## wurtzite CdTe (No. 186), under biaxial strain of +3% in the (11-20) plane
TASK results
computed VBM–CBM gap: 1.63 eV
experiment: CdTe (P63mc): band gap = 1.47 eV (film, UV-Vis absorption)

## ordered Cd0.5Mg0.5Se (No. 26)
HSE06 hybrid DFT results
computed VBM–CBM gap: 2.52 eV

## Cd2MnSe3 (P63mc), on the lattice of Cd2MnS3
HISS results
computed VBM–CBM gap: 2.14 eV

## Br1 Cs1 F2 (No. 58)
DSH results
computed VBM–CBM gap: 8.31 eV

## Ge1 O2 (No. 141)
HISS results
computed VBM–CBM gap: 6.11 eV
experiment: Ge1 O2 (rutile, P42/mnm): band gap = 4.68 eV (10 K, optical absorption)

## Ba2ScTaO6 (I4/mmm), on the lattice of Ba2YTaO6
WC results
computed VBM–CBM gap: 2.89 eV
experiment: unstrained Ba2ScTaO6 (Fm-3m): band gap = 4.66 eV (powder, diffuse reflectance)

## BaHBrCl (Pm)
DFT (PBEsol) results
computed VBM–CBM gap: 5.03 eV

## hafnon (HfSiO4)
DFT (PBEsol) results
computed VBM–CBM gap: 5.37 eV
experiment: HfSiO4 (amorphous): band gap = 6.0 eV

## Ti1 W3 (No. 63)
HSE06 hybrid DFT results
computed VBM–CBM gap: 0.00 eV

## Ta4CO (C2/m), on the lattice of Ta4CN
HISS results
computed VBM–CBM gap: 0.00 eV

## As1 Ca1 Cd1 Sb1 Sr1 (No. 36)
r2SCAN meta-GGA results
computed VBM–CBM gap: 0.96 eV

## C1 N1 Zr3 (No. 155)
HSE12 results
computed VBM–CBM gap: 0.00 eV

## LaTi2Si4 (I4/mmm)
PBEsol+DMFT results
computed VBM–CBM gap: 0.00 eV

## Bi1 Mg3 N1 (No. 221)
DSH results
computed VBM–CBM gap: 1.09 eV

## Pb1 Se2 Zn1 (No. 31), fixed HgZnSe2 cell
HISS results
remark: doubtful: a control may not isolate what it is meant to, or may not be quite as described
computed VBM–CBM gap: 1.47 eV

## C4 Hf1 V3 (No. 221)
WC results
computed VBM–CBM gap: 0.00 eV

## body-centered cubic W
HSE12s+SOC results
computed VBM–CBM gap: 0.00 eV
experiment: band gap = 0 eV (a metal, no gap)

## Al2 Ga1 N3 (No. 129), under 10 GPa pressure
DFT-LDA results
computed VBM–CBM gap: 2.48 eV
experiment: Al2 Ga1 N3 (alloy, P63mc): band gap = 4.87 eV (film, optical transmittance and reflectance)

## weberite-type Y3TaO7 (No. 20)
HSE06 hybrid DFT results
computed VBM–CBM gap: 5.23 eV

## Ga1 In2 N4 Sc1 (No. 156)
HSE06 hybrid DFT results
computed VBM–CBM gap: 1.95 eV

## zinc-blende BeS (F-43m), -1% biaxial strain in the (111) plane
QSGW results
computed VBM–CBM gap: 4.91 eV
experiment: unstrained BeS (F-43m): band gap = 5.5 eV

## alpha-V2O5 (No. 59), under biaxial strain of -1% in the (001) plane
PBE0 results
computed VBM–CBM gap: 4.28 eV
experiment: unstrained V2O5 (Pmmn): band gap = 2.4 eV

## LaIrPt (P-6m2), on the lattice of LaIrNi
HSE06 hybrid DFT results
computed VBM–CBM gap: 0.00 eV

## As1 Ru1 Ta1 (No. 216), under biaxial strain of +3% in the (111) plane, other dimensions fixed
GW (G₀W₀@r²SCAN) results
computed VBM–CBM gap: 0.44 eV